DFT results

With DFT-r2SCAN, we obtain for LaGaAl [P6/mmm] a calculated band gap of 0.0 eV. Calculations on ArSe2 [P21] with r2SCAN+rVV10 yield a calculated band gap of 1.1 eV. Calculations on Al2SrGe2 [I4/mmm] with DFT-r2SCAN yield a calculated band gap of 0.0 eV. Calculations on NbO2 [I4/mmm] with r2SCANh yield a calculated band gap of 1.2 eV. When NbO2 (I41/a) is measured, the band gap is 0.88 eV. With r2SCAN+rVV10, we obtain for Bi2AlNa [P-421m] (no spin) a calculated band gap of 0.3 eV. Calculations on SrMnO2 [P63mc] with DFT-HSE06 yield a calculated band gap of 3.0 eV. Calculations on Os2Ca2O7 [Imm2] with DFT-HSE06 yield a calculated band gap of 1.6 eV. In experiments on Os2Ca2O7 (weberite, orthorhombic, Imma), the band gap is 0.24 eV (20 K, optical reflectance). With rev-vdW-DF2, we obtain for nitrogen(IV) oxide [P-1] a calculated band gap of 1.3 eV. Calculations on HgLiNaO2 [P4/nmm] with DFT-HSE06 yield a calculated band gap of 3.5 eV. With r2SCAN+U, we obtain for Ni3BBrO8 [R-3m] a calculated band gap of 1.2 eV. Calculations on NiB3 [Imma] with DFT-r2SCAN yield a calculated band gap of 0.0 eV. With an optimally tuned hybrid with spin-orbit coupling, we obtain for barium monoxide [P42/mnm] a calculated band gap of 3.7 eV. In the lab, BaO (rocksalt, Fm-3m) shows a band gap of 4.0 eV. Calculations on barium zirconium selenide [Pnma] with DD-r2SCANH with spin-orbit coupling yield a calculated band gap of 1.3 eV. Calculations on GaSiO2 [P21/c] with DFT-r2SCAN yield a calculated band gap of 0.3 eV. Calculations on BiNb6Sb [F4132] with DFT-HSE06 yield a calculated band gap of 0.0 eV. With r2SCAN+rVV10, we obtain for Fe2ScSbS5 [C2/m] a calculated band gap of 0.3 eV. With DFT-HSE06, we obtain for GeBO3 [Cm] a calculated band gap of 6.4 eV. Calculations on Mo5O14Cl2 [Cm] with DFT-HSE06 yield a calculated band gap of 2.8 eV. With r2SCAN+rVV10, we obtain for AuCuNiSe [Cmmm] a calculated band gap of 0.0 eV. With DD-r2SCANH with spin-orbit coupling, we obtain for SnCa2S4 [Cm] a calculated band gap of 1.9 eV. In the lab, SnCa2S4 (orthorhombic) shows a band gap of 2.32 eV. With DFT-HSE06, we obtain for Ag2AlIO6 [Fm-3m] a calculated band gap of 1.4 eV. Calculations on Al2Ta2Hf3Si [Cmcm] with DFT-HSE06 yield a calculated band gap of 0.0 eV. With DFT-r2SCAN, we obtain for Fe8Ti7Sc [Pm-3m] a calculated band gap of 0.0 eV. Calculations on LiNbO3-type ZnGeO3 [R3c] with DFT-HSE06 yield a calculated band gap of 3.7 eV.